With GGA-PBEsol, we obtain for B2 CuPd (biaxially strained by +1% in the (001) plane) (remark: without LO-TO splitting) a highest zone-center phonon frequency of 222 cm-1.

Calculations on CrInF₅ (space group Immm) with MACE-MPA-0 (machine-learned potential) (remark: without LO-TO splitting) yield a highest zone-center phonon frequency of 615 cm-1.

Calculations on AgTaO3 (space group Pm-3m) (-1% biaxial strain in the (001) plane) with GGA-PBEsol (remark: without LO-TO splitting) yield a highest zone-center phonon frequency of 604 cm-1.

With GGA-PBE, we obtain for MgPbO₂ (space group P4/nmm) (remark: without LO-TO splitting) a highest zone-center phonon frequency of 526 cm-1.

With PET-OMat-S+D3(BJ) (machine-learned potential), we obtain for wurtzite cadmium(II) selenide (space group P6₃mc) (+1% axial strain in the [0001] direction) (remark: without LO-TO splitting) a highest zone-center phonon frequency of 184 cm-1.

With PET-OMat-S (machine-learned potential), we obtain for MgCd₄Te₅ (space group I4̄m2) (remark: without LO-TO splitting) a highest zone-center phonon frequency of 257 cm-1.

With GGA-PBEsol, we obtain for MnP-type platinum monosilicide (+2% biaxial strain in (001), no Poisson relaxation) (remark: without LO-TO splitting) a highest zone-center phonon frequency of 389 cm-1.

With GGA-PBE, we obtain for 1T-RhTe2 (space group P-3m1) (remark: without LO-TO splitting) a highest zone-center phonon frequency of 180 cm-1.

With PET-OMAD-S (machine-learned potential), we obtain for HfSnO4 (space group Cmmm) (remark: without LO-TO splitting) a highest zone-center phonon frequency of 749 cm-1.

With GGA-PBEsol, we obtain for CsCl-type ruthenium monoaluminide (biaxially strained by -2% in the (001) plane) (remark: without LO-TO splitting) a highest zone-center phonon frequency of 341 cm-1.

With PBE+D3(BJ), we obtain for InGa₃Se₂S₂ (space group P3m1) (-3% axial strain in the [11̄00] direction) (remark: without LO-TO splitting) a highest zone-center phonon frequency of 328 cm-1.

Calculations on GeSi₇ (space group Cm) (pressure: 2 GPa) with Tersoff (force field) (remark: without LO-TO splitting) yield a highest zone-center phonon frequency of 545 cm-1.

As measured, InGaP2 (alloy, F-43m) has a highest zone-centre phonon of 372 cm⁻¹ (infrared transmission). With SevenNet-l3i5 (machine-learned potential), we obtain for CuAu-ordered InGaP₂ (remark: without LO-TO splitting) a highest zone-center phonon frequency of 335 cm-1.

With GGA-PBE, we obtain for a sheet of HgSiCSe (+1.5% biaxial strain in its plane) (remark: without LO-TO splitting) a highest zone-center phonon frequency of 758 cm-1.

Calculations on Ni₂Ag₃Cu₂Ga (space group Pmmm) with PET-OMat-S (machine-learned potential) (remark: without LO-TO splitting) yield a highest zone-center phonon frequency of 219 cm-1.

Calculations on C15 CaPd₂ with GGA-PBE (remark: without LO-TO splitting) yield a highest zone-center phonon frequency of 239 cm-1.

Calculations on WCuAl₁₀ (space group R3̄) with PET-OMat-S (machine-learned potential) (remark: without LO-TO splitting) yield a highest zone-center phonon frequency of 379 cm-1.

With PET-OMat-S (machine-learned potential), we obtain for AlBi₂FeO₆ (space group C2/m) (remark: without LO-TO splitting) a highest zone-center phonon frequency of 691 cm-1.

Calculations on Fe3Co5 (space group Pmm2) with EAM (force field) (remark: without LO-TO splitting) yield a highest zone-center phonon frequency of 306 cm-1.

Calculations on D022 tantalum trialuminide with PW91 (remark: doubtful: differences from other cells or methods may come from unequal k-meshes, smearings or other settings; without LO-TO splitting) yield a highest zone-center phonon frequency of 353 cm-1.

Experiment gives unstrained Te (crystalline tellurium, P3121) a highest zone-centre phonon of 142 cm⁻¹ (Raman scattering). Calculations on tellurium-I (biaxially strained by -0.8% in the (0001) plane) with PBE+D3(BJ) (remark: without LO-TO splitting) yield a highest zone-center phonon frequency of 127 cm-1.

With PET-OMat-S+D3(BJ) (machine-learned potential), we obtain for TaNbBi₂ (space group C2) (remark: without LO-TO splitting) a highest zone-center phonon frequency of 221 cm-1.

In the lab, unstrained Ti3C2Ge (P63/mmc) shows a highest zone-centre phonon of 664 cm⁻¹ (highest Raman-active mode, A1g, Raman spectroscopy). Calculations on Ti₃C₂Ge MAX phase (biaxially strained by +0.75% in the (0001) plane) with MACE-MPA-0 (machine-learned potential) (remark: without LO-TO splitting) yield a highest zone-center phonon frequency of 662 cm-1.

As measured, PbTiO3 (tetragonal perovskite, P4mm) has a highest zone-centre phonon of 626.8 cm⁻¹ (ceramic, 300 K, unpolarised Raman). With revTPSS, we obtain for cubic perovskite lead(II) titanate (remark: without LO-TO splitting) a highest zone-center phonon frequency of 534 cm-1.

Calculations on H₂FeSeO₅ (space group C2/c) with MACE-MPA-0 (machine-learned potential) (remark: without LO-TO splitting) yield a highest zone-center phonon frequency of 3163 cm-1.

With GGA-PBEsol, we obtain for CaPd₂P₂ (space group I4/mmm) (biaxially strained by +1% in the (001) plane) (remark: without LO-TO splitting) a highest zone-center phonon frequency of 444 cm-1.

With GGA-PBEsol, we obtain for a freestanding sheet of germanium(II) selenide (GeSe) (strained -2% along both in-plane axes) (remark: without LO-TO splitting) a highest zone-center phonon frequency of 232 cm-1.

With GGA-PBE, we obtain for ZnSiO3 (space group C2/m) (remark: without LO-TO splitting) a highest zone-center phonon frequency of 884 cm-1.

Calculations on Mn2CrCo (space group Pmm2) with MEAM (force field) (remark: without LO-TO splitting) yield a highest zone-center phonon frequency of 236 cm-1.

Calculations on cubic lanthanum aluminium oxide (space group Pm3̄m) (biaxially strained by +1.5% in the (111) plane) with GGA-PBEsol (remark: without LO-TO splitting) yield a highest zone-center phonon frequency of 666 cm-1.

Experiment gives unstrained TiO2 (anatase, I41/amd) a highest zone-centre phonon of 639 cm⁻¹ (powder, Raman). With rev-vdW-DF2, we obtain for anatase TiO2 (space group I41/amd) (-1.2% uniaxial strain along [001]) (remark: doubtful: the differences between the cells may be largely numerical noise or rounding; without LO-TO splitting) a highest zone-center phonon frequency of 631 cm-1.

Calculations on Y₂Al₃B₃N₈ (space group Pm) with PET-OMat-S+D3(BJ) (machine-learned potential) (remark: without LO-TO splitting) yield a highest zone-center phonon frequency of 1111 cm-1.